First-principles data

According to HSE06, Al2GaTa (I4/mmm) has a V/N of 15.7 Å³/atom.
At the PBEsol level, L12 Pt3Co ([110], [001] shear strain component = +3.6%) shows a magnetic moment of 0.71 μB/atom. In the lab, unstrained Co0.25Pt0.75 (Pm-3m) shows a saturation moment per atom of 0.61 μB.
At the HSE06 level, wurtzite zinc oxide ((10-10) biaxial strain, ε = +2.4%) shows a theoretical band gap of 2.36 eV. Measurements on unstrained ZnO (P63mc) find a band gap of 3.2 eV (bulk).
At the HSE06 level, NiPdO2 (R-3m) ((0001) biaxial strain, ε = +1%) shows a V/N of 10.7 Å³/atom.
At the r²SCAN level, BiSn2Be2Sb3 (C2) shows an enthalpy of formation of 0.01 eV atom⁻¹.
At the r²SCAN+rVV10 level, AtCl3 (Cmc21) shows a V/N of 30.6 Å³/atom.
According to HSE06, NbB4 (Immm) has a bulk elastic modulus of 260 GPa.
At the PBEsol level, La2AgCd3 (P-6m2) shows a bulk resistivity at room temperature of 56.9 micro-ohm cm.